Computed values

Crystal	Symmetry	System	Method	Remark	Result	lab value
rhombohedral Ba3V2O8	R-3m	biaxially strained by -1.5% in the (0001) plane, cell otherwise fixed	GGA-PBEsol	without LO-TO splitting	top zone-centre optical mode 868 1/cm	-
As2Te5	Fdd2	-	r²SCAN	doubtful: it relaxed to a cell whose proportions differ from the given one's by over 8%; without LO-TO splitting	top zone-centre optical mode 224 1/cm	-
rhombohedral In4Al3As2Sb5	R3m	-	vdW-DF	doubtful: it includes the strain energy of another functional's geometry	formation energy -0.20 eV atom⁻¹	-
hexagonal NaInSe2	P-6m2	-	WC	-	mean atomic volume 26.2 Å³ per atom	NaInSe2 (R-3m): volume = 23.79 Å³/atom (diffraction)
wurtzite AlSb	-	-	TM	-	mean atomic volume 29.0 Å³ per atom	AlSb (F-43m): volume = 28.86 Å³/atom (diffraction)
orthorhombic Ga2Al3P3As2	Imm2	-	r²SCAN	-	theoretical minimum vertical band gap 1.904 eV	-
rhombohedral Cs3PS3	R3m	under uniaxial strain of -0.75% in the [1-100] direction	GGA-PBEsol	-	static dielectric constant 9.4	-
tetragonal MgY4Ga3	P4/mmm	-	PET-OMat-S (machine-learned potential)	-	lowest zone-centre optic mode frequency (negative when imaginary) 62.45 1/cm	-
tetragonal TiSi	P4/mmm	using the TiAl cell parameters	HSE06	-	theoretical energy band gap 0.00 eV	unstrained TiSi (Pnma): band gap = 0 eV (metallic, no gap)
rhombohedral Al3GaS3Se3	R3	-	GGA-PBEsol	-	ρ 4.253 g/cm3; mean NN distance 2.446 Å; a-axis lattice constant 6.230 Å; cell length c 16.86 Å; Al-site bond length averaged over the 6 nearest neighbours 2.477 Å	-
rhombohedral TaW4	R-3m	(11-20)-plane biaxial strain: +2%	EAM (force field)	-	mean atomic volume 16.6 Å³ per atom	-
VNb5N3	Cm	-	r²SCAN	-	mean atomic volume 13.0 Å³ per atom	-
hexagonal Sr2Al3Ge	P-6m2	-	r²SCAN	-	formation energy -0.41 eV atom⁻¹	-
tetragonal VPd7	I4/mmm	under uniaxial strain of -1% in the [110] direction	GFN1-xTB (tight binding)	without LO-TO splitting	top zone-centre optical mode 203 1/cm	-
cubic RuAl3	Pm-3n	-	r²SCAN	-	isotropic Poisson ratio (VRH) 0.252; longitudinal wave velocity of the polycrystalline aggregate 7.339 km s⁻¹; transverse sound velocity vt of the polycrystalline aggregate 4.226 km s⁻¹; Debye temperature from elastic constants 574.2 K	-
trigonal Ag2AlGaO4	P-3m1	SL with (m, n) = (1, 1)	HSE06+BSE	-	real part of the complex refractive index at 589 nm with excitonic effects 2.485	-
BeCd3SeTe3	R3m	-	r²SCAN	without LO-TO splitting	top zone-centre optical mode 483 1/cm	-
monoclinic Hf2SnS4TeSe	Cm	+2.25% [100]/[010] shear strain	rev-vdW-DF2	-	mean density of states in a window of roughly ±0.2 eV centred on EF 0.237 states/eV per atom; shear stress τ 0.239 GPa	-
triclinic HfSe2Cl2	P-1	-	r²SCAN+D3(BJ)	-	mean atomic volume 25.2 Å³ per atom	-
monoclinic Lu3BiO3	C2/m	-	GGA-PBEsol	-	mean density of states in a window of roughly ±0.4 eV centred on EF 0.131 states/eV per atom; maximum phonon frequency at Γ (simulation cell) 545.5 1/cm	-
CdIn2SiN4	I-42m	-	AM05	-	theoretical energy band gap 0.41 eV	-
alpha-Sn	-	under uniaxial strain of -0.8% in the [001] direction	GGA-PBEsol	-	mean atomic volume 34.7 Å³ per atom	unstrained Sn (Fd-3m): volume = 34.19 Å³/atom (diffraction)
orthorhombic TaV2W3	Amm2	-	HSE06	-	theoretical energy band gap 0.00 eV	-
tetragonal Ga2AlBN4	P-42m	+1.5% [100]/[001] shear strain	HSE06	-	theoretical energy band gap 4.26 eV	-